Computed values

1. RbLiTeI6 (P312): HSE06 cell volume per atom 46.7 Å3/atom
2. Sr2NF (Fd-3m): PBEsol arithmetic mean of the Voigt and Reuss shear moduli 37.99 GPa, modulus of elasticity (Hill average) 94.58 GPa, stiffness matrix element C11 107.9 GPa, stiffness matrix element C12 38.78 GPa, stiffness matrix element C44 40.47 GPa, Voigt-Reuss-Hill Poisson ratio ν_VRH 0.245
3. CsMgAuSe2 (P2/c): HSE06 calculated energy band gap 3.10 eV
4. ZrVSe2Te2 (P3m1): LDA ΔHf -0.78 eV per atom
5. TaNb2Au6In3 (Cmmm): r2SCAN lowest zone-center optical phonon frequency (negative if imaginary) 59.41 cm-1
6. Ti6CN5 (R32): HSE06 (remark: doubtful) cell volume per atom 9.8 Å3/atom
7. cubic perovskite BaMoO3 (Pm-3m): HSE06 lowest zone-center optical phonon frequency (negative if imaginary) 143.7 cm-1
8. Sc2SbO2 (I4/mmm): PBEsol DOS near EF (about ±0.2 eV) 0.117 states/eV per atom, Drude plasma energy ħω_p averaged over directions 5.092 eV, bare in-plane plasma frequency ωp,ab 6.227 eV, Drude plasma energy ħω_p along the c axis 0.501 eV, orientation-averaged ρλ product 22.03 10⁻¹⁶ Ω m², in-plane ρ0 × λ (⊥ c) 14.73 10⁻¹⁶ Ω m²
9. GaBAs2 (P-4m2), at 6 GPa: PBEsol (remark: doubtful: two programs disagree under PBEsol) lattice thermal conductivity in the c direction at 300 K 50.93 W/mK
10. MnInCd (Pmmm), same cell size and shape as MnInAl: r2SCAN net magnetic moment μ 0.00 μ_B/atom
11. Au3Ag2 (I4/mmm): PET-OMAD-S (machine-learned potential) (remark: without LO-TO splitting) top zone-centre optical mode 153 cm-1
12. TaVMoRh (F-43m): PET-OMat-S (machine-learned potential) arithmetic mean of the Voigt and Reuss shear moduli 75.41 GPa, modulus of elasticity (Hill average) 202.6 GPa, stiffness matrix element C11 324.9 GPa, stiffness matrix element C12 160.7 GPa, stiffness matrix element C44 71.25 GPa, Voigt-Reuss-Hill Poisson ratio ν_VRH 0.343
13. Zn2SSe (I-42d), (110)-plane biaxial strain: +1%: BLYP cell volume per atom 23.0 Å3/atom
14. HfFe5 (F-43m), at 2.5 GPa: optPBE-vdW cell volume per atom 12.9 Å3/atom
15. BaSrW2O8 (I-4m2): PET-OMAD-S (machine-learned potential) (remark: without LO-TO splitting) top zone-centre optical mode 949 cm-1
16. Cd5SSe4 (R3m): r2SCAN lowest zone-center optical phonon frequency (negative if imaginary) 24.45 cm-1, mean phonon thermal conductivity κph at a temperature of 300 K 6.912 W/mK, phonon thermal conductivity perpendicular to the c-axis at 300 K 6.963 W/mK, isotropic average of the lattice thermal conductivity tensor at 300 K in the absence of isotopic disorder 7.075 W/mK
17. Hf2TiZr6Ag3 (Cmmm): r2SCAN length of lattice vector a 4.454 Å, cell parameter along the b axis 13.38 Å, unit cell dimension c 8.439 Å, ρ_calc 8.424 g/cc, average distance from each atom to its closest neighbor 3.045 Å, shortest Ti–neighbor distance in the first coordination shell 3.088 Å
18. YMnIr2Al (I-4m2): HSE06 (remark: not the ground state) calculated energy band gap 0.00 eV
19. Pb6CdSTe6 (R3m), +1.5% biaxial strain in the (0001) plane: HSE06 calculated energy band gap 1.00 eV
20. SrSiF6 (Fm-3m): PBEsol arithmetic mean of the Voigt and Reuss shear moduli 22.36 GPa, modulus of elasticity (Hill average) 59.50 GPa, stiffness matrix element C11 152.1 GPa, stiffness matrix element C12 11.81 GPa, stiffness matrix element C44 7.74 GPa
21. TaNi2Si2 (I4/mmm), at 10 GPa: SevenNet-0 (machine-learned potential) (remark: without LO-TO splitting) top zone-centre optical mode 524 cm-1
22. S (Cmcm): optB88-vdW (remark: without LO-TO splitting) top zone-centre optical mode 691 cm-1; vs lab value: S (Fddd): highest zone-centre phonon 476.8 cm⁻¹ (vibrational spectroscopy below 20 K)
23. Lu2S2Te (Immm): optB88-vdW (remark: doubtful) conduction-band effective mass 0.59 m₀
24. Nb6Pt3CuNi2 (C2/m): PET-OMat-S (machine-learned potential) bulk elastic modulus 193 GPa
25. AgBiO3 (C2/m): r2SCAN (remark: without LO-TO splitting) top zone-centre optical mode 531 cm-1
26. Ti2InAlC (P4/mmm): HSE06 calculated energy band gap 0.00 eV
27. CrRh5 (Cmmm): PET-OMat-S (machine-learned potential) bulk elastic modulus 215 GPa
28. Na2TlBiI4Br2 (P1): HSE06 calculated energy band gap 3.09 eV
29. Rb2ZrBr6 (Fm-3m): HSE06 ΔHf -1.85 eV per atom
30. Ru2RhNiAl4 (Pmm2): vdW-DF2 DOS near EF (about ±0.2 eV) 0.246 states/eV per atom
31. Mg3PtAl3Ge2 (P-62m): PBEsol ΔHf -0.47 eV per atom
32. LiCuGa2Se2S2 (C2): r2SCAN+D3(BJ)-ATM cell volume per atom 20.3 Å3/atom